{"compound": "Nb3O7 (niobium oxide)", "space_group": "#119", "method": "PBEsol", "net spin moment [μ_B/atom]": 0.0}
{"compound": "Y2HgO2Cl4", "space_group": "#4", "method": "HSE06", "calculated minimum direct band gap [eV]": 4.36}
{"compound": "EuNi2Pt3 intermetallic", "space_group": "#191", "method": "r²SCAN", "formation energy per atom [eV/atom]": -0.6}
{"compound": "Mg2ZnN2 (magnesium zinc nitride)", "space_group": "#139", "method": "PBE", "calculated E_gap [eV]": 0.5}
{"compound": "TlAgAsTe2", "space_group": "P21/c", "method": "HSE06", "calculated E_gap [eV]": 1.1}
{"compound": "Rb2MnCl5 (rubidium manganese chloride)", "space_group": "#123", "method": "r2SCANh", "net spin moment [μ_B/atom]": 0.0}
{"compound": "CaYB8 (calcium yttrium boride)", "space_group": "#65", "method": "r²SCAN", "modulus of elasticity in shear [GPa]": 137, "E-modulus [GPa]": 323}
{"compound": "KCdCl3", "space_group": "R-3", "method": "r2SCAN+rVV10", "net spin moment [μ_B/atom]": 0.0}
{"compound": "NdPO4", "space_group": "P21/c", "method": "r²SCAN", "bulk modulus [GPa]": 126, "measured": "bulk modulus = 127 GPa (polycrystal)"}
{"compound": "Sn2ClF7", "space_group": "#115", "method": "r2SCAN+rVV10", "formation energy per atom [eV/atom]": -2.5}
{"compound": "MgNiO(OH)F", "space_group": "#59", "method": "r2SCAN+U", "mass per unit volume [g/cm3]": 4.25, "E_hull (compound itself excluded from the hull) [meV/atom]": 62}
{"compound": "Ti2Ta3Pt3 intermetallic", "space_group": "#193", "method": "r²SCAN", "remark": "the magnetic order is undecided", "net spin moment [μ_B/atom]": 0.2}
{"compound": "Li2WO4-IV", "space_group": "C2/c", "method": "PBE", "net spin moment [μ_B/atom]": 0.0}
{"compound": "BaTiN2", "space_group": "Cmce", "method": "HSE06", "calculated E_gap [eV]": 2.2}
{"compound": "Na2Zn3S4", "space_group": "Ibam", "method": "HSE06", "calculated minimum direct band gap [eV]": 3.45}
{"compound": "Tl2CO3·H2O", "space_group": "#8", "method": "r²SCAN", "calculated minimum direct band gap [eV]": 3.45}
{"compound": "RbLaS2 (rubidium lanthanum sulfide)", "space_group": "#166", "method": "r2SCAN+rVV10", "decomposition energy for release of solid S [eV per S atom]": 3.83, "relative mass loss Δm/m0 for the first S removal step [%]": 11.1}
{"compound": "KBaSi4 (potassium barium silicide)", "space_group": "#20", "method": "r²SCAN", "formation energy per atom [eV/atom]": -0.2}
{"compound": "Ca2PF", "space_group": "#166", "method": "r²SCAN", "cell volume per atom [Å^3/atom]": 21}
{"compound": "LiSc4Si3 (lithium scandium silicide)", "space_group": "#162", "method": "PBE", "net spin moment [μ_B/atom]": 0.0}
{"compound": "LaTiSe3", "space_group": "Cmcm", "method": "r²SCAN", "cell volume per atom [Å^3/atom]": 24}
{"compound": "Na2FeSe2", "space_group": "Ibam", "method": "r2SCAN+rVV10", "modulus of elasticity in shear [GPa]": 15, "E-modulus [GPa]": 40}
{"compound": "TlAuS2", "space_group": "C2/c", "method": "HSE06", "calculated minimum direct band gap [eV]": 1.35}
{"compound": "TlScSe2 (thallium scandium selenide)", "space_group": "#166", "method": "r2SCAN+rVV10", "mass per unit volume [g/cm3]": 6.58, "E_hull (compound itself excluded from the hull) [meV/atom]": -45}
{"compound": "TiPd2", "space_group": "I4/mmm", "method": "r²SCAN", "mass per unit volume [g/cm3]": 9.48, "E_hull (compound itself excluded from the hull) [meV/atom]": -6, "cohesion energy [eV/atom]": 4.94, "DOS at the Fermi level [per eV per atom]": 0.65}
{"compound": "Cs2Na(BF4)F2", "space_group": "#7", "method": "r²SCAN", "mass per unit volume [g/cm3]": 3.96, "cohesion energy [eV/atom]": 4.49}
{"compound": "K3Mn2Sb2As2", "space_group": "#99", "method": "PBE", "formation energy per atom [eV/atom]": -0.3}
{"compound": "Zr5Ru6As6 (zirconium ruthenium arsenide)", "space_group": "#229", "method": "PBE", "formation energy per atom [eV/atom]": -0.7}
{"compound": "FeTaV2O8 (iron tantalum vanadium oxide)", "space_group": "#10", "method": "r2SCAN+U", "remark": "the magnetic order is undecided", "site magnetic moment (max.) [μ_B]": 3.98, "μ_0M_s [T]": 0.28, "ferromagnetic stabilization energy relative to the lowest competing magnetic order [meV per magnetic atom]": -12}
{"compound": "MnO(OH)", "space_group": "C2/m", "method": "r²SCAN", "site magnetic moment (max.) [μ_B]": 3.25, "μ_0M_s [T]": 0.00, "ferromagnetic stabilization energy relative to the lowest competing magnetic order [meV per magnetic atom]": -60.9}
{"compound": "Cs3LaBr6 (cesium lanthanum bromide)", "space_group": "#15", "method": "r2SCAN+rVV10", "net spin moment [μ_B/atom]": 0.0}
{"compound": "GdGaAl intermetallic", "space_group": "#194", "method": "r²SCAN", "net spin moment [μ_B/atom]": 0.0}